DFT results

formula & space group & case & functional & remark & result & expt. \\
\hline
CdMgSe$_{5}$Zn$_{3}$ & R3m, No. 160 & - & GGA-PBE & - & calculated direct band gap 0.917 eV & - \\
ordered AlP$_{0.6}$As$_{0.4}$ & Imm2, No. 44 & - & GGA-PBEsol & - & formation energy -0.52 eV per atom & - \\
monoclinic Cr$_{3}$Se$_{4}$ & - & - & GGA-PBEsol & - & DOS within ~0.2 eV of E$_{F}$ 0.344 states/eV per atom; spin polarisation of the electronic states near the Fermi level 71.67 %; highest spin moment of any atom 3.231 μB & ordered moment = 4 μB (for Cr, 4.2 K, Cr I site) \\
CN$_{2}$Zr$_{3}$ & Immm, No. 71 & - & revPBE & doubtful: it includes the strain energy of another functional's geometry & formation energy -1.57 eV per atom & - \\
H$_{2}$O$_{3}$Se & P1, No. 1 & external pressure of 4 GPa & LDA & - & calculated VBM–CBM gap 4.01 eV & - \\
ordered InP$_{0.875}$As$_{0.125}$ & Cm, No. 8 & - & PET-MAD-S 1.6 (machine-learned potential) & - & atomic volume 26.0 Å3/atom & - \\
AgCoCu$_{2}$ & Cmmm, No. 65 & - & LDA (VWN) & - & DOS within ~0.2 eV of E$_{F}$ 0.851 states/eV per atom; Fermi velocity averaged over the Fermi surface 3.010 10⁵ m/s; spin polarisation of the electronic states near the Fermi level -65.67 %; highest spin moment of any atom 1.525 μB & - \\
CsCl-type CuSc & - & - & GGA-PBEsol & - & elastic stiffness constant C$_{44}$ 54.03 GPa; ν (Hill average) 0.308; v$_{L}$ (polycrystal) 5.392 km s⁻¹; polycrystalline transverse sound velocity 2.838 km s⁻¹; θ$_{D}$ from the mean sound velocity 371.5 K & - \\
NPTi$_{2}$ & R$\bar{3}$m, No. 166 & - & rev-vdW-DF2 & - & DOS within ~0.2 eV of E$_{F}$ 0.394 states/eV per atom; Fermi velocity averaged over the Fermi surface 2.855 10⁵ m/s & - \\
CuO$_{4}$Zn$_{3}$ & C2/m, No. 12 & - & LDA & - & density 7.128 g/cm³; average nearest-neighbor distance 2.010 angstrom; lattice parameter a 9.851 angstrom; cell length b 2.895 angstrom; c-axis length 5.313 angstrom; interaxial angle β in the conventional cell 95.51 ° & - \\
ordered HgSe$_{0.5}$Te$_{0.5}$ & R$\bar{3}$m, No. 166 & external pressure of 1.5 GPa & GGA-PBE & - & lattice parameter a 4.180 angstrom; c-axis length 20.62 angstrom; density 9.700 g/cm³; average nearest-neighbor distance 2.935 angstrom; minimum distance from Se to its nearest neighbors 2.907 angstrom; largest Se–ligand distance in the first coordination shell 2.907 angstrom & - \\
AlGaNP & P3m1, No. 156 & - & LDA & without LO-TO splitting & ω$_{max}$(Γ) 712 cm⁻¹ & - \\
manganese metagermanate ilmenite & - & ε = +2% along [0001], all other strain components zero & GGA-PBE & - & magnetic moment per atom 0.00 Bohr magnetons per atom & - \\
AlB$_{3}$N$_{4}$ & Imm2, No. 44 & external pressure of 3 GPa & HSE03 & - & calculated VBM–CBM gap 3.61 eV & - \\
Al$_{2}$InO$_{6}$Sc & P$\bar{3}$m1, No. 164 & - & WC & - & calculated direct band gap 2.892 eV & - \\
4H-metallic silver & P6$_{3}$/mmc, No. 194 & - & GGA-PBEsol & - & DOS within ~0.2 eV of E$_{F}$ 0.273 states/eV per atom; Fermi velocity averaged over the Fermi surface 13.53 10⁵ m/s; Hill shear modulus 34.36 GPa; Hill-averaged Young's modulus 93.96 GPa; elastic stiffness constant C$_{11}$ 162.6 GPa; elastic stiffness constant C$_{12}$ 103.0 GPa & Ag (Fm-3m): shear modulus = 30.3 GPa (293 K, isotropic aggregate), Young's modulus = 83 GPa (bulk reference value) \\
alpha-quartz SiO2 & P3121 & - & PET-OMat-S (machine-learned potential) & - & atomic volume 13.3 Å3/atom & volume = 13.03 Å³/atom (diffraction) \\
dibismuth tritelluride & R$\bar{3}$m, No. 166 & biaxially strained by +0.5% in the (0001) plane & PBE+D3(BJ) & - & lattice parameter a 4.405 angstrom; c-axis length 29.97 angstrom; density 7.921 g/cm³; average nearest-neighbor distance 3.107 angstrom; minimum distance from Te to its nearest neighbors 3.073 angstrom; largest Te–ligand distance in the first coordination shell 3.241 angstrom & unstrained Bi2Te3 (R-3m): density = 7.73 g/cm³ (298 K); unstrained Bi2Te3 (rhombohedral, R-3m): a = 4.38, c = 30.5 Å \\
Cd$_{2}$CuO$_{4}$Zn & P3m1, No. 156 & - & GGA-PBEsol & - & formation energy -0.90 eV per atom & - \\
S$_{4}$SnTi & P3m1, No. 156 & - & PBE+D3(BJ) & - & calculated direct band gap 0.578 eV & - \\
Li2GeWO6 & P4/m & - & GGA-PBEsol & without LO-TO splitting & ω$_{max}$(Γ) 888 cm⁻¹ & - \\
Ca2ScFe3O8 & P4/mmm & - & PBE+U & - & calculated band gap on the k-point mesh, which may exceed the true gap (0 if below 0.1 eV) 1.96 eV & - \\
CoCu$_{2}$MnO$_{4}$ & I$\bar{4}$m2, No. 119 & biaxially strained by -1% in the (001) plane & GGA-PBEsol & - & lattice parameter a 4.018 angstrom; c-axis length 9.234 angstrom; density 6.795 g/cm³; average nearest-neighbor distance 1.980 angstrom; minimum distance from Co to its nearest neighbors 1.937 angstrom; largest Co–ligand distance in the first coordination shell 2.035 angstrom & - \\
InLi & Fd$\bar{3}$m, No. 227 & - & r²SCAN & doubtful; without LO-TO splitting & ω$_{max}$(Γ) 277 cm⁻¹ & - \\
rhombohedral cesium trichlorogermanate & - & +1.5% biaxial strain in (0001), no Poisson relaxation & SevenNet-l3i5 (machine-learned potential) & - & energy relative to the unstrained structure 0.985 meV/atom; ⟨σ$_{∥}$⟩ (tension positive) 0.299 GPa & - \\
α-PbO2-type GeO2 & Pbcn & - & GGA-PBEsol & - & calculated direct band gap 1.911 eV & GeO2 (rutile, P42/mnm): band gap = 4.68 eV (10 K, optical absorption) \\
cesium manganese triiodide & P6$_{3}$/mmc, No. 194 & biaxially strained by -1.2% in the (0001) plane & r²SCAN & - & magnetic moment per atom 0.00 Bohr magnetons per atom & - \\
ordered PtGe$_{0.5}$Si$_{0.5}$ & Pmn2$_{1}$, No. 31 & - & WC & doubtful: it includes the strain energy of another functional's geometry & formation energy -0.59 eV per atom & - \\
HfO$_{8}$Ta$_{2}$Zr & P$\bar{4}$m2, No. 115 & - & GGA-PBE & - & density 9.520 g/cm³; average nearest-neighbor distance 2.064 angstrom; lattice parameter a 3.592 angstrom; c-axis length 10.27 angstrom; average Ta-site bond length (4 nearest neighbors) 2.050 angstrom & - \\
AuMg$_{6}$Sb & Amm2, No. 38 & - & PET-OMat-S (machine-learned potential) & - & atomic volume 22.1 Å3/atom & - \\
fluorite-type nickel disilicide & - & external pressure of 4 GPa & LDA & - & calculated VBM–CBM gap 0.00 eV & - \\
HfReS$_{2}$Te$_{2}$ & Imm2, No. 44 & biaxially strained by -1% in the (001) plane & GGA-PBE & - & DOS within ~0.4 eV of E$_{F}$ 0.458 states/eV per atom; energy relative to the unstrained structure 1.259 meV/atom; ⟨σ$_{∥}$⟩ (tension positive) -0.876 GPa & - \\